Crystal, Space group, System, Functional, Remark, Result, experimental value
cubic GeTe, Fm-3m, +3% biaxial strain in the (001) plane, PBE, -, avg. in-plane stress (+ = tension) 3.568 GPa, -
orthorhombic BTO, -, -, rigid-ion Morse (force field), doubtful, V/N 12.8 A^3/atom, volume 12.87 Å³/atom (diffraction)